DFT results

- InAs [P42/mnm]: r²SCAN elastic constant C33 103.7 GPa, elastic constant C44 21.23 GPa, Poisson's ratio (Hill average) 0.407, Vickers hardness (empirical estimate) 1.576 GPa, longitudinal speed of sound in a polycrystal 3.565 km/s, transverse speed of sound in a polycrystal 1.411 km/s; vs measured: InAs (F-43m): Poisson's ratio = 0.282 (isotropic average of measured elastic constants), longitudinal speed of sound = 4.35 km/s, transverse speed of sound = 2.35 km/s; InAs (zinc blende, F-43m): microindentation hardness = 330 kgf/mm², or 3.24 GPa (20 g load, PMT-3 microhardness tester)
- H4SnP2F2 [C2/m]: HSE06+D3(BJ) (remark: doubtful: the cell is unstable against strain in DFT) bulk modulus 21 GPa
- Mg₂SrBa₂P₄ [C2/m, monoclinic]: GAM volume 26.7 Å³/atom
- Ga2Al3P2Sb3 [R3m]: PBEsol lowest optical phonon at the zone centre (negative if imaginary) 34.97 cm⁻¹
- InTlCl₂F₄ [C2/m, monoclinic]: LDA theoretical smallest direct gap 1.076 eV
- InAuTi [F4̄3m, cubic]: PBEsol theoretical smallest direct gap 0.765 eV
- TaHfS₃Se [P3m1, trigonal]: rVV10 density of states within about 0.2 eV of the Fermi level 0.403 states/eV per atom, shear modulus (Hill average) 26.34 GPa, Young's modulus (Hill average) 65.34 GPa, elastic constant C11 132.3 GPa, elastic constant C12 32.44 GPa, elastic constant C13 12.77 GPa
- InAlNi [F4̄3m, cubic]: HSE06 highest zone-centre vibration of the computed cell 250.5 cm⁻¹, energy of mixing from NiIn2 and NiAl2 in the Fm-3m structure 67.28 meV/atom
- Ti3Mo [P4/nmm]: PBEsol volume 16.1 Å³/atom
- NaIn2GaBr4 [P2/m]: LDA formation energy -1.00 eV/atom
- Ga₄N₃Sb [Pm, monoclinic]: AM05 (remark: doubtful: it includes the strain energy of another functional's geometry) formation energy -0.07 eV/atom
- AuIn₃Sb₄ [I4̄2m, tetragonal]: r²SCAN density 6.342 g/cm³, mean distance to the nearest neighbour 2.738 Å, lattice constant a 6.366 Å, lattice constant c 13.29 Å, mean distance from the Au site to its 4 nearest neighbours 2.677 Å
- SnSr₂Te₃ [C2/m, monoclinic]: HISS theoretical band gap 2.05 eV
- Al₂Ti₂Zr [P4/mbm, tetragonal]: PBEsol formation energy -0.32 eV/atom
- Cu₂NiSc₃ [Cmmm, orthorhombic]: PET-OMat-S (machine-learned potential) (remark: without LO-TO splitting) highest zone-center phonon frequency 228 cm-1
- K4InIBr4 [I4/m]: PBEsol elastic Debye temperature 150.0 K
- ordered MgS₀.₂₅Se₀.₂₅Te₀.₅ [Cm, monoclinic]: PBEsol shear modulus (Hill average) 13.71 GPa, Young's modulus (Hill average) 37.11 GPa, Poisson's ratio (Hill average) 0.353, longitudinal speed of sound in a polycrystal 4.236 km/s, transverse speed of sound in a polycrystal 2.017 km/s
- In4GaP3Sb2 [R3m], -0.8% biaxial strain in the (11-20) plane: HSE06 energy relative to the unstrained cell 0.964 meV/atom, mean in-plane stress, positive in tension -0.902 GPa
- HgCaAs [P1̄, triclinic]: LDA (remark: doubtful: the gap is so narrow that the bands may be crossed or inverted) theoretical band gap 0.10 eV
- delafossite ScCuO2 [R-3m]: SevenNet-0 (machine-learned potential) formation energy -2.41 eV/atom
- InNb₅ [P4/mmm, tetragonal]: PET-MAD-S 1.6 (machine-learned potential) (remark: without LO-TO splitting) highest zone-center phonon frequency 203 cm-1
- BeGeAs₂ [I4̄2d, tetragonal]: HISS highest zone-centre vibration of the computed cell 563.4 cm⁻¹
- Cu₂BaS₂ [I4₁/amd, tetragonal], -3% isotropic strain within the (001) plane: r2SCAN+D3(BJ) energy relative to the unstrained cell 11.19 meV/atom, mean in-plane stress, positive in tension -2.624 GPa
- FeLu₂KO₆ [R3̄, rhombohedral]: TASK net magnetic moment 0.30 μB/atom